Computed values

compound  space group  theory  V/N [Å³/atom]  measured
Tl2B2Se7  C2/c  DFT (r2SCAN)  26.7  volume = 25.43 Å³/atom (diffraction)
Hf3Mg  Pm-3m  DFT (r2SCAN)  21.6  -
Ni7Si3  C2/m  DFT (r2SCAN)  10.6  -
Ta3HfB4  Pmm2  DFT (r2SCAN)  11.6  -
Ga2Sb2Te5  P-3m1  rev-vdW-DF2  29.7  -
Sc2CBi  P6_3/mmc  r2SCAN+rVV10  18.6  -
Be8CrGe3Si4P16  I-4  DFT (r2SCAN)  17.1  -
Cd5Ag4Ba2  Fmmm  DFT (r2SCAN)  26.0  -